Calculated properties

Q: What does PET-MAD-S 1.6 (machine-learned potential) give for tetragonal WSi2 (I4/mmm, no. 139) (uniaxial [001] strain of -2.4%) (remark: without LO-TO splitting)?
A: The highest phonon wavenumber at q = 0 (without LO–TO splitting) is 477 cm⁻¹.
When WSi2 (I4/mmm) is measured, the highest zone-centre phonon is 450 cm⁻¹ (film, Raman scattering).

Q: What does GFN1-xTB (tight binding) give for beta1-Ni3Si ((111) plane strained biaxially by +2.4%) (remark: without LO-TO splitting)?
A: The highest phonon wavenumber at q = 0 (without LO–TO splitting) is 157 cm⁻¹.

Task: estimate the DFT (PBEsol) result for CaInAs (P63/mmc) (remark: without LO-TO splitting).
Answer: highest phonon wavenumber at q = 0 (without LO–TO splitting) 220 cm⁻¹

Q: What does DFT (PBEsol) give for SiO2 (I41/amd) (remark: without LO-TO splitting)?
A: The highest phonon wavenumber at q = 0 (without LO–TO splitting) is 923 cm⁻¹.
Measurements on SiO2 (P42/mnm) find a highest zone-centre phonon of 966.2 cm⁻¹ (Raman).